Calculated properties

Mn2Rh3As [P-3m1, #164], on the lattice of Mn2Rh3Sb / PBEsol / computed VBM–CBM gap: 0.00 eV
ScHSSe [Cmc21, #36] / HSE06+D3(BJ) / computed VBM–CBM gap: 1.92 eV
CS2 [Cmce, #64], +1.5% biaxial strain in the (010) plane / HSE06+D3 / computed VBM–CBM gap: 4.32 eV
Fe3CoPtNi7 [Pmm2, #25] / HSE06 / computed VBM–CBM gap: 0.00 eV
La4NiO8 [Cmmm, #65], -0.5% uniaxial strain along [001] / r2SCAN (remark: doubtful: two programs disagree under PBEsol) / computed VBM–CBM gap: 0.96 eV
TiSn2NbSe8 [P3m1] / HSE06+D3(BJ) / computed VBM–CBM gap: 0.00 eV
Cd2Hg2STe3 [P3m1, #156] / PBE0-1/3+SOC / computed VBM–CBM gap: 1.06 eV
Sc2SbSe [R-3m, #166], -3.6% biaxial strain in the (11-20) plane / LDA / computed VBM–CBM gap: 0.00 eV
ScTlTe2O8 [P-3m1, #164] / DD-RSH-CAM / computed VBM–CBM gap: 6.02 eV
NbCo2 [P63/mmc, #194], -1% uniaxial strain along [0001] / HSE06 / computed VBM–CBM gap: 0.00 eV; vs measured: unstrained NbCo2 (MgCu2 type, Fd-3m): band gap 0 eV (a metal, no gap)
L12 PtNi3, +1.5% uniaxial strain along [110] / r2SCAN / computed VBM–CBM gap: 0.00 eV
RuPt2AgCu4 [R-3m, #166], +1.5% biaxial strain in the (11-20) plane, other dimensions held / r2SCAN / computed VBM–CBM gap: 0.00 eV
BaSrSc4O8 [F-43m, #216] / B3LYP / computed VBM–CBM gap: 5.27 eV
Ca2Ta2O7 [C2/m] / HSE06 / computed VBM–CBM gap: 6.22 eV
Hf4SeS3Te4 [Cm, #8] / HSE03 / computed VBM–CBM gap: 0.00 eV
SnCl2F [I4/mmm] / PBEsol / computed VBM–CBM gap: 0.99 eV
MoSSe [P3m1, #156] / r2SCAN+D3(BJ) / computed VBM–CBM gap: 0.63 eV; vs measured: MoSSe (Janus 1H monolayer, P3m1): optical gap 1.75 eV (monolayer, 77 K, photoluminescence)
TaPtSe3Te [Cm, #8] / HSE06+D3(BJ) / computed VBM–CBM gap: 0.00 eV
AgPdSn [F-43m, #216], on the lattice of AgAuSn / M06-SX / computed VBM–CBM gap: 0.00 eV
C4Br2F6Te [C2/c, #15] / HSE06+D3(BJ) / computed VBM–CBM gap: 3.65 eV
PuTl3 [Pm-3m], +4.5% biaxial strain in the (111) plane / LDA (VWN) / computed VBM–CBM gap: 0.00 eV
θ-Al2Cu [I4/mcm, #140], -2.25% uniaxial strain along [100] / r2SCAN / computed VBM–CBM gap: 0.00 eV; vs measured: unstrained Al2Cu (Al2Cu type, I4/mcm): band gap 0 eV (a metal, no gap)
Ca6Y2O [Fm-3m, #225], on the lattice of Ca6Sc2O / HSE06 / computed VBM–CBM gap: 0.00 eV
Si9C7 [R3m, #160], at 1 GPa / BEEF-vdW / computed VBM–CBM gap: 0.00 eV